r²SCAN+U predicts that Ge2MoO6 [Pbcn, No. 60] has a largest local moment of 1.08 μB, a magnetisation μ_0M of 0.00 T and an energy of the lowest non-ferromagnetic order relative to the ferromagnetic state of -118 meV per magnetic atom.
r2SCAN gives Sc2As [I4/mmm, No. 139] a magnetization M of 0.34 μB per atom.
In the lab, CdAl2S4 (I-4) shows a volume of 22.82 Å³/atom (diffraction). r²SCAN+rVV10 gives spinel CdAl2S4 [Fd-3m, No. 227] a mean atomic volume of 19.3 Å³ per atom.
r2SCAN gives BaCa8Y4Hf16Cu6Te12Se [P4/mmm, No. 123] a magnetization M of 0.00 μB per atom.